Task: estimate the r2SCAN+SOC result for C$_{5}$Si$_{2}$Ta$_{2}$Zr (#156) (at the lattice parameters of Ta$_{2}$TiSi$_{2}$C$_{5}$).
Answer: density of states within about 0.2 eV of the Fermi level 0.312 states/eV per atom

Q: What does GGA-PBEsol give for ScSnZr (#107) (remark: without LO-TO splitting)?
A: The top optical phonon is 211 cm⁻¹.

Q: What does TPSS give for CuPd$_{2}$Zn (#225) (remark: doubtful: it includes the strain energy of another functional's geometry)?
A: The energy of formation is -0.4 eV per atom.

Task: estimate the GGA-PBEsol result for RhTeS2 (C2/m) (+2.4% biaxial strain in the (001) plane).
Answer: lowest optical phonon at the zone centre (negative if imaginary) 58.65 cm⁻¹

Task: estimate the r²SCAN result for Al$_{6}$As$_{5}$Sb (#8) (remark: without LO-TO splitting).
Answer: top optical phonon 399 cm⁻¹

Q: What does GGA-PBEsol give for KCuH2 (C2/m)?
A: The theoretical band gap is 1.1 eV.

Q: What does r²SCAN give for AgAuMg$_{2}$ (#225) (starting from the Fm-3m structure)?
A: The energy of formation is -0.4 eV per atom.

Q: What does GGA-PBEsol give for CuF$_{6}$MgNa (#149)?
A: The net moment is 0.2 μB per atom.

Q: What does GGA-PBEsol give for CrInO$_{2}$ (#166) (+1% isotropic strain within the (11-20) plane)?
A: The net moment is 0.7 μB per atom.

Q: What does HSE give for Au$_{6}$CaPd (#139) (remark: without LO-TO splitting)?
A: The top optical phonon is 236 cm⁻¹.

Task: estimate the MS2 result for LaCo2BGe (I4mm) (remark: doubtful: it includes the strain energy of another functional's geometry).
Answer: energy of formation -0.4 eV per atom

In experiments on SnTi2 (P63/mmc) at ambient pressure, the volume is 17.81 Å³/atom (diffraction).
Task: estimate the r²SCAN result for SnTi$_{2}$ (#194) (at 12 GPa).
Answer: volume 17 Å³ per atom